First-principles data

At the HSE06+D3 level, Al2Se3 in Cc (spin-unpolarized) shows a calculated VBM–CBM gap of 3.04 eV. When Al2Se3 (Cc) is measured, the band gap is 3.1 eV.
At the DFT-r2SCAN level, Nd2ZnTiO6 in P2_1/c (remark: 4f levels left out) shows a calculated VBM–CBM gap of 3.42 eV.
At the DFT-HSE06 level, Cs2CdSiO4 in I-4 shows a calculated VBM–CBM gap of 4.58 eV.
According to DFT-r2SCAN, CaTbAl4 in F-43m (remark: 4f levels left out) has a calculated VBM–CBM gap of 0.00 eV.